Calculated properties

ZnAl2O4 spinel (Fd-3m) / BLYP (remark: without LO-TO splitting) / highest zone-center phonon 730 cm-1 [experimental value: highest zone-centre phonon = 758 cm⁻¹ (single crystal, Raman)]